First-principles data

DFT-r2SCAN run on Ba₆Ta₅O₁₈ in R-3m finished: density = 8.10 g/cm³, formation energy ΔE_cp relative to the most competing phases = 9 meV atom⁻¹, energy of cohesion = 6.84 eV/atom, density of states at the Fermi energy = 0.21 per eV per atom
DFT-PBEsol run on NaAuIn₂S₄ in I-42m finished: magnetization M = 0.00 μB/atom
DFT-r2SCAN run on Tl₂GeO₃ in P6₃/m finished: magnetization M = 0.00 μB/atom
RPBE against the same mixture relaxed again run on Sc18Hf4Zn41 in P3, compare: mixture finished: energy above the competing-phase mixture (RPBE) = 24 meV atom⁻¹
r2SCAN, against HSE06's band edges run on Ga3BAs4 in Pmn21, interstitial H finished: donor depth below E_c = 1.18 eV, acceptor transition level relative to the valence band maximum = 0.25 eV, distance of the deepest charge transition level from the closer band edge = 0.25 eV, formation energy of interstitial H⁺ with the Fermi level at the valence band maximum = 1.69 eV
DFT-PBEsol run on KGaSi₂Te₆ in I4/mcm finished: heat of formation = -0.27 eV/atom
DFT-HSE06 run on HoGaO₃ in Pnma (remark: 4f levels left out) finished: computed bandgap = 5.81 eV
DFT-PBEsol run on BaHfN₂ in P4/nmm finished: density = 8.15 g/cm³, formation energy ΔE_cp relative to the most competing phases = -98 meV atom⁻¹
DFT-r2SCAN run on RbK2TmV2O8 in P-3m1 finished: heat of formation = -2.84 eV/atom
DFT-r2SCAN run on HfCuAu in P4/nmm, neutral Cu vacancy, copper-rich environment finished: defect formation energy = 0.78 eV
DFT-PBEsol run on Sc₂SiS in P6₃/mmc finished: magnetization M = 0.00 μB/atom
DFT-r2SCAN run on TaMoSe₂S₂ in P2/c finished: shear modulus μ = 21 GPa, modulus of elasticity = 54 GPa
DFT-r2SCAN run on PrTh₅H₃Se₁₀ in P2₁/m finished: density = 7.87 g/cm³, formation energy ΔE_cp relative to the most competing phases = -17 meV atom⁻¹
DFT-r2SCAN run on Mo2Ru2N in P63/mmc finished: average volume per atom = 12.6 A^3/atom
DFT-r2SCAN run on ordered Ba₁.₅Sr₀.₅GaSbO₆ in P6₃mc finished: heat of formation = -2.43 eV/atom
DFT-r2SCAN run on Ni3Ge2 in P63/m finished: heat of formation = -0.24 eV/atom
DFT-r2SCAN run on W3Ni12Ge in P4/mmm, interstitial C finished: interstitial carbon binding energy = -1.13 eV, effective volume of one added carbon atom = 9.1 Å^3, change in total magnetic moment of the cell on adding one C atom = 0.00 Bohr magnetons
DFT-r2SCAN run on Ba₅Zn₂(BO₃)₄F₂ in C2/c finished: density = 5.00 g/cm³, formation energy ΔE_cp relative to the most competing phases = -8 meV atom⁻¹, energy of cohesion = 5.87 eV/atom
optB86b-vdW run on Si2S3Cl2 in C2/m finished: computed bandgap = 3.54 eV
DFT-r2SCAN run on Fe₃Co₇(010) surface in Cmmm, slab: large finished: r2SCAN-calculated oxygen adsorption energy ΔE_O = -0.44 eV
DFT-r2SCAN run on Pa2Ni9P in Immm finished: heat of formation = -0.50 eV/atom
r2SCAN+rVV10 run on Na₂Cu₁₇ in P4/nmm finished: average volume per atom = 13.9 A^3/atom
DFT-r2SCAN run on Pb₄Hf₉N₆ in R-3m finished: magnetization M = 0.00 μB/atom
r2SCAN+D4 run on BiCu2AsS4 in Pmn21, (105) surface finished: surface energy γ = 0.42 J/m2
r2SCAN+U run on PdTi₁₁O₂₄ in P2 finished: density = 4.56 g/cm³, formation energy ΔE_cp relative to the most competing phases = 15 meV atom⁻¹
QSGW run on AgGaTe2 in I-42d finished: E_g^dir (QSGW) = 1.64 eV [experimental value: band gap 1.31 eV (chalcopyrite, 300 K, direct)]
DFT-r2SCAN run on YZn2 in Imma, (121) surface finished: surface energy γ = 1.21 J/m2
DFT-r2SCAN run on BaPt₄Ge₁₂ in Im-3, without spin polarization finished: average volume per atom = 19.5 A^3/atom
r2SCAN+U run on SrY₂Co₂Si₃O₁₂ in I4₁/acd (remark: the magnetic order is undecided) finished: maximum on-site magnetic moment = 2.63 Bohr magnetons, J_s = 0.00 T, ferromagnetic stabilization energy relative to the lowest competing magnetic order = -1 meV per magnetic atom
DFT-r2SCAN run on Fe₅Ga₃C in P6₃/mcm finished: bulk modulus = 141 GPa
r2SCAN+rVV10 run on boron nitride in F-43m finished: average volume per atom = 5.9 A^3/atom [experimental value: volume 5.91 Å³/atom (diffraction)]
DFT-r2SCAN run on Co2FeN3 in Imm2, dilute Cu solute finished: enthalpy of solution of Cu = 1.06 eV, solution enthalpy ΔH_sol of Cu at the solid solubility limit = 1.06 eV, ΔV per Cu atom = 2.5 Å^3, ΔH_sol(saturation) − ΔH_sol(elemental reference) = 0.00 eV